Ag$_{2}$NiSn [Pmn2$_{1}$, orthorhombic] | PBEsol | volume per atom: 16.1 Å³/atom
Zn$_{4}$CdS$_{3}$Se$_{2}$ [Cm, monoclinic] | PBE | volume per atom: 22.6 Å³/atom
HfSn$_{2}$GeO$_{8}$ [P$\bar{1}$, triclinic] | LDA | volume per atom: 11.3 Å³/atom
ScGa$_{2}$ [Fd$\bar{3}$m, cubic] | PBEsol | volume per atom: 16.9 Å³/atom [lab value: ScGa2 (Imma): volume = 18.06 Å³/atom (diffraction)]
Hf$_{4}$Zr$_{6}$AlVN$_{12}$ [C2, monoclinic] | SevenNet-0 (machine-learned potential) | volume per atom: 11.6 Å³/atom
NiAs-type titanium(II) sulfide | SevenNet-l3i5 (machine-learned potential) | volume per atom: 14.8 Å³/atom [lab value: volume = 15.18 Å³/atom (diffraction)]
Ti$_{3}$Co$_{4}$Al$_{5}$ [Pm, monoclinic] | SevenNet-0 (machine-learned potential) | volume per atom: 13.5 Å³/atom
PbCaB4C4 [I422] | PBEsol | volume per atom: 11.6 Å³/atom
Ga$_{2}$PSb [Pmc2$_{1}$, orthorhombic] | MACE-MPA-0+D3(BJ) (machine-learned potential) | volume per atom: 24.2 Å³/atom
Al4BiLa3O12 [Im-3m] | PBEsol | volume per atom: 10.7 Å³/atom
Nb$_{2}$MoN$_{3}$ [Cmcm, orthorhombic] | PET-MAD-S 1.6 (machine-learned potential) | volume per atom: 10.5 Å³/atom
Cu$_{2}$CdTiS$_{4}$ [I$\bar{4}$2m, tetragonal] | PET-OMat-S (machine-learned potential) | volume per atom: 20.5 Å³/atom
Sn$_{2}$S$_{3}$Se [P2$_{1}$/m, monoclinic] | PET-OMAD-S+D3(BJ) (machine-learned potential) | volume per atom: 21.8 Å³/atom
SrCu4As2 [R-3m] | PBE | volume per atom: 17.3 Å³/atom [lab value: volume = 17.08 Å³/atom (diffraction)]
Pd$_{2}$HgCoO$_{4}$ [C2/m, monoclinic] | LDA | volume per atom: 12.3 Å³/atom
HfZrS4 [P-3m1] | r²SCAN+D3(BJ) | volume per atom: 22.6 Å³/atom